trigonal Te (P3121), -1.5% biaxial strain in the (10-10) plane by PET-OMAD-S (machine-learned potential) (remark: without LO-TO splitting) => top zone-centre optical mode 116 cm^-1 [experiment: unstrained Te (P3221): highest zone-centre phonon 141 cm⁻¹ (Raman at room temperature)]
MoTe₂ (molybdenum ditelluride), two-dimensional (2D) nanosheet, in-plane uniaxial ε = -1.6%, ⊥ shortest lattice translation by LDA (remark: without LO-TO splitting) => top zone-centre optical mode 296 cm^-1
petedunnite (CaZnSi₂O₆) (C2/c) by LDA (remark: without LO-TO splitting) => top zone-centre optical mode 1043 cm^-1
Hf3TiS8, sheet, -1% biaxial strain in its plane by MACE-MPA-0+D3(BJ) (machine-learned potential) (remark: without LO-TO splitting) => top zone-centre optical mode 352 cm^-1
Mg₂STe (P3m1), (112̄0) plane strained biaxially by -1% by PBEsol (remark: without LO-TO splitting) => top zone-centre optical mode 349 cm^-1
Sr₂MnCoO₆ (P4/mmm) by PET-OMat-S (machine-learned potential) (remark: without LO-TO splitting) => top zone-centre optical mode 484 cm^-1
GaB3N3P (Pmm2) by GFN1-xTB (tight binding) (remark: without LO-TO splitting) => top zone-centre optical mode 1230 cm^-1
BaHfZn₂ (P4/mmm), -2% [110] uniaxial strain by PBEsol (remark: without LO-TO splitting) => top zone-centre optical mode 153 cm^-1
α-aluminum fluoride, (0001) plane strained biaxially by +2% by PBEsol (remark: without LO-TO splitting) => top zone-centre optical mode 698 cm^-1
Cd₂PI (R3m), (0001) plane strained biaxially by +0.75% by PBEsol (remark: without LO-TO splitting) => top zone-centre optical mode 302 cm^-1
TiGeO4 (Cmmm), at 2.5 GPa by PBEsol (remark: without LO-TO splitting) => top zone-centre optical mode 812 cm^-1
NiSi (nickel monosilicide) (Pmmn), +2.4% [010] uniaxial strain by PBEsol (remark: without LO-TO splitting) => top zone-centre optical mode 412 cm^-1 [experiment: NiSi (Pnma): highest zone-centre phonon 398 cm⁻¹ (film, Raman scattering at room temperature)]
InGa₅P₆ (Cm) by GFN1-xTB (tight binding) (remark: without LO-TO splitting) => top zone-centre optical mode 354 cm^-1
SiGe (P3m1), +3.6% uniaxial deformation along [112̄0], cell otherwise fixed by GFN1-xTB (tight binding) (remark: without LO-TO splitting) => top zone-centre optical mode 404 cm^-1 [experiment: Si0.5Ge0.5 (diamond-type random alloy, Fd-3m): highest zone-centre phonon 490 cm⁻¹ (film, 300 K, Raman scattering)]
In₂SbP (P4̄m2) by PBE+D3(BJ) (remark: without LO-TO splitting) => top zone-centre optical mode 278 cm^-1
CsBa₂PCl₂ (P6̄m2) by PBE (remark: without LO-TO splitting) => top zone-centre optical mode 236 cm^-1
CdHgSTe (R3m), at a pressure of 0.5 GPa by PBEsol+D3 (remark: without LO-TO splitting) => top zone-centre optical mode 292 cm^-1
Al₃PAs₂ (P3m1) by MACE-MPA-0 (machine-learned potential) (remark: without LO-TO splitting) => top zone-centre optical mode 408 cm^-1
rock-salt vanadium carbide, +2% biaxial strain in (001), no Poisson relaxation by PET-OMat-S (machine-learned potential) (remark: without LO-TO splitting) => top zone-centre optical mode 553 cm^-1
HfZr2CrN4 (C2/m) by PET-OMat-S (machine-learned potential) (remark: without LO-TO splitting) => top zone-centre optical mode 570 cm^-1
MnZn (Pm3̄m) by PBE (remark: not the ground state; without LO-TO splitting) => top zone-centre optical mode 232 cm^-1
Cu3Au-type Pt₃Zn by PBEsol (remark: without LO-TO splitting) => top zone-centre optical mode 199 cm^-1
Pb₃S₂Se (I4/mmm) by PET-OMat-S (machine-learned potential) (remark: without LO-TO splitting) => top zone-centre optical mode 176 cm^-1
SnSiC₂ (P6₃mc) by PBE+D3 (remark: without LO-TO splitting) => top zone-centre optical mode 878 cm^-1